| formula | space group | system | functional | remark | result | experimental value |
|---|---|---|---|---|---|---|
| GeIr4 | Cmmm, orthorhombic | - | r²SCAN | - | G 75 GPa; modulus of elasticity in tension 204 GPa | - |
| AsKMgO4 | Pc, monoclinic | - | r²SCAN | - | theoretical VBM–CBM gap 4.5 eV | - |
| O2Zr | Pca21, orthorhombic | interstitial calcium (Ca_i) | r2SCAN, against HSE06's band edges | - | position of the defect's donor level below E_CBM 0.96 eV; acceptor level above the VBM 4.75 eV; distance of the deepest charge transition level from the closer band edge 1.25 eV | - |
| GaGe2Sr | P-3m1, trigonal | (10-12) slab | RPBE | - | RPBE E_ads(N2, molecular) -0.10 eV | - |
| bunsenite (NiO) | - | - | r2SCAN+U+rVV10 | - | volume per atom 9 Å^3/atom | volume 9.12 Å³/atom (diffraction) |
| Ge2Se3 | R-3m, rhombohedral | - | optB86b-vdW | - | volume per atom 22 Å^3/atom | - |
| CuAu-ordered InAlAs2 | P-4m2 | - | r2SCAN+rVV10 | - | bulk modulus B 69 GPa | - |
| chalcopyrite ZnSiP2 | I-42d | - | r2SCAN+rVV10 | - | G 60 GPa; modulus of elasticity in tension 149 GPa | - |
| AgCl6Fe2 | C2, monoclinic | - | r2SCAN+U+rVV10 | - | bulk modulus B 17 GPa | - |
| Ba2MgMoO6 | Fm-3m | - | r²SCAN | - | mass density 6.14 g/cm^3; formation energy ΔE_cp relative to the most competing phases -38 meV per atom; energy of cohesion 5.74 eV per atom | - |
| monoclinic MoO4Rb2 | - | - | r2SCAN+rVV10 | - | mass density 4.01 g/cm^3; formation energy ΔE_cp relative to the most competing phases -141 meV per atom; energy of cohesion 5.02 eV per atom | density 3.877 g/cm³ (I, monoclinic, X-ray powder diffraction) |
| O4SiZn2 phase IV | - | substitutional gold on the zinc site (AuZn) | the study of a defect (r2SCAN, against HSE06's band edges) | - | defect formation energy at mid-gap under the most favorable growth conditions 2.45 eV | - |
| GeTh | Fm-3m, cubic | - | GGA-PBEsol | - | G 45 GPa; modulus of elasticity in tension 116 GPa | - |
| Pt3Ta | Pmmn, orthorhombic | (021) slab | r²SCAN | - | work function Φ 5.1 eV | - |
| Ti16Fe31Ga16 | I-43m | no spin | r²SCAN | - | mass density 7.82 g/cm^3; energy of cohesion 4.34 eV per atom; total DOS at the Fermi energy 1.179 per eV per atom | - |
| BaMg2O3 | Immm, orthorhombic | spin-restricted | r²SCAN | - | mass density 4.92 g/cm^3; energy of cohesion 5.19 eV per atom | - |
| CaIr2Nb2 | I4/mmm, tetragonal | (103) slab | r2SCAN+rVV10 | - | surface energy γ 2.0 J m-2 | - |
| Sc2GaTe | R-3m | neutral Ga vacancy, Ga-rich | r2SCAN+rVV10 | - | energy of formation 1.8 eV | - |
| Br4Cs2Zn | Pnma, orthorhombic | - | r2SCAN+rVV10 | - | heat of formation -1.7 eV per atom | - |
| AlAsGaP | I212121, orthorhombic | (102) slab | r2SCAN+rVV10 | - | surface energy γ 1.0 J m-2 | - |
| Ba2IrO4 | I4/mmm, tetragonal | - | r²SCAN | - | equilibrium crystal shape (ECS) elongation 1; Wulff area fraction of the main facet family 45 % | - |
| Hf2Sc3Si4 | P41212, tetragonal | - | r²SCAN | - | mass density 6.04 g/cm^3; formation energy ΔE_cp relative to the most competing phases 26 meV per atom; energy of cohesion 5.66 eV per atom; total DOS at the Fermi energy 0.61 per eV per atom | - |
| MnNiSi2 | P21, monoclinic | - | r²SCAN | - | bulk modulus B 185 GPa | - |
| Ag12GaMg7 | R3m, rhombohedral | - | r²SCAN | - | theoretical VBM–CBM gap 0.0 eV | - |
| AcNiSn | P21/c, monoclinic | - | r²SCAN | - | average formation energy E_f for a vacancy set 1.35 eV | - |
| CrReTa2 | Fm-3m, cubic | (331) slab | r²SCAN | - | work function Φ 4.3 eV | - |
| AgZn7Ni8O16 | R-3m | - | HSE | the magnetic order is undecided | net magnetization 0.1 μB per atom | - |
| 1T-Se2Sn | P-3m1, trigonal | - | r2SCAN+rVV10 | - | theoretical VBM–CBM gap 0.9 eV | band gap 1.0 eV (CdI2 type (C6), indirect) |
| AlCuSSe | Cc, monoclinic | - | r²SCAN | - | mass density 4.21 g/cm^3; formation energy ΔE_cp relative to the most competing phases 5 meV per atom; energy of cohesion 4.10 eV per atom | - |
| TlI | Fm-3m | - | HSE | - | theoretical smallest direct gap 2.61 eV; bandgap calculated with spin–orbit coupling (SOC) 2.24 eV | TlI (Cmcm): band gap 2.8 eV, band gap 2.87 eV (single crystal, 2 K, polarised reflectance) |
| Mg2S3Zn | Cmc21, orthorhombic | gap: HSE06, wavelength: 589, thickness: 500 | r2SCAN with independent particles and HSE06's gap | - | spread of the absorption onset energy E_onset between polarisations 0.07 eV; abs. coeff. (589 nm) 0.00 per μm; photovoltaic efficiency limit for an absorber thickness of 500 nm 0.0 %; high-frequency dielectric constant ε_∞ in the independent-particle approximation 4.26; Abbe's number 23.1 | - |
| CoPt4 | I4/mmm, tetragonal | - | r²SCAN | - | volume per atom 15 Å^3/atom | - |